First-principles data

A 2D slab of LiBiCl2Br2 (Cmmm, No. 65) (1-layer slab) was studied in PBEsol+D3(BJ), where its valence band maximum below the vacuum level equals 6.7 eV.
Within PBE+D3(BJ), a 2D slab of titanium disulfide (TiS2) (P6_3/mmc, No. 194) (2 monolayers) is found to have a valence band maximum below the vacuum level of 6.5 eV.
The (11-20) surface of MgZnO2 (R3m, No. 160) (film 4.8 angstroms in thickness) was studied in GGA-PBEsol, where its valence band maximum below the vacuum level equals 5.6 eV.
The (010) surface of Bi2Sb2S3Te3 (Cm, No. 8) (film 4.1 angstroms in thickness) was studied in HSE06@PBE, where its valence band maximum below the vacuum level equals 5.4 eV.
The (100) surface of tetragonal strontium titanate (film 5.5 angstroms in thickness) was studied in GGA-PBEsol, where its valence band maximum below the vacuum level equals 5.6 eV. Experimentally, SrTiO3 (cubic perovskite, Pm-3m) has an ionisation energy of 7.5 eV ((001) face, photoelectron spectroscopy).
The (10-10) surface of calcium nitride hydride (Ca2NH) (P-3m1, No. 164) (film 15.0 angstroms in thickness) was studied in vdW-DF-C09, where its valence band maximum below the vacuum level equals 1.3 eV.
Within GGA-PBE, the (010) surface of CaF2 (Pnma) (7.3 Å film) is found to have a valence band maximum below the vacuum level of 8.0 eV. In experiments on CaF2 (Fm-3m), the ionisation energy is 11.96 eV (printed as work function, counted from valence band top).
Within GGA-PBE, the (11-20) surface of cesium hexafluoroarsenate (CsAsF6) (R-3, No. 148) (film 3.7 angstroms in thickness) is found to have a valence band maximum below the vacuum level of 9.0 eV.
Within PBE+D3(BJ), a 2D slab of HgPSe3 (C2/c, No. 15) (1-layer slab) is found to have a valence band maximum below the vacuum level of 5.7 eV.
A 2D slab of Sn3GeO4 (I4mm, No. 107) (2 monolayers) was studied in HSE06@PBE (remark: doubtful: the step to a band edge, which was taken from another method's bands, may not hold here), where its valence band maximum below the vacuum level equals 5.1 eV.
The (11-20) surface of Pb2SSe (R-3m, No. 166) (film 4.3 angstroms in thickness) was studied in revPBE, where its valence band maximum below the vacuum level equals 4.5 eV.
Within r2SCAN+D4, a sheet of As2Se3 (C2/m) (1 layer) is found to have a valence band maximum below the vacuum level of 5.3 eV.